[WC] AsGa₂InN₂ (space group I-4m2): density of states within about 0.2 eV of the Fermi level = 0.137 states/eV per atom
[r²SCAN] thallium manganese trifluoride (space group Pm-3m), +2.25% uniaxial strain along [001], other dimensions held (remark: doubtful): electron effective mass = 0.48 electron masses
[r²SCAN] SiO2 (space group P6422), +4.5% uniaxial strain along [1-100]: volume = 13.9 Å³ per atom; vs observed: unstrained SiO2 (P6222): volume = 13.23 Å³/atom (diffraction)
[HSEsol] MnO₇Sb₂Zn (space group C2): magnetic moment = 0.45 μB per atom
[PBE+D3(BJ)] In₃P₂Sb (space group P3m1) (remark: without LO-TO splitting): highest zone-center phonon = 317 cm⁻¹; vs observed: In3P2Sb (alloy, F-43m): highest zone-centre phonon = 295 cm⁻¹ (film, room-temperature Raman scattering)
[r²SCAN] N₂TaV (space group Amm2), +0.8% biaxial strain in the (001) plane: density of states within about 0.2 eV of the Fermi level = 0.075 states/eV per atom, energy relative to the unstrained cell = 2.903 meV/atom, mean in-plane stress, positive in tension = 6.205 GPa
[PBE] W6Ni16Si7 (space group Fm-3m): formation energy = -0.38 eV per atom
[PBEsol] GeP₄Si₂ (space group P2₁/m): mean distance from the P site to its 3 nearest neighbours = 2.285 Å
[PBEsol] ordered Sn₀.₂₅Si₀.₇₅C (space group P3m1), +3% biaxial strain in the (0001) plane, other dimensions held: energy relative to the unstrained cell = 30.47 meV/atom, mean in-plane stress, positive in tension = 13.14 GPa
[PBE] Se₄SnTi, 2D form, -0.8% biaxial strain in its plane (remark: doubtful): density of states within about 0.2 eV of the Fermi level = 0.220 states/eV per atom
[PBE0@PBE] Al3AsSb2 (space group P3m1), -3% biaxial strain in the (10-10) plane, other dimensions held: calculated smallest direct gap = 1.752 eV
[SevenNet-l3i5 (machine-learned potential)] HfSi₄Ta₂Zr (space group Pmm2), +1% biaxial strain in the (001) plane (remark: doubtful: it relaxed to a cell whose proportions differ from the given one's by over 8%): volume = 17.9 Å³ per atom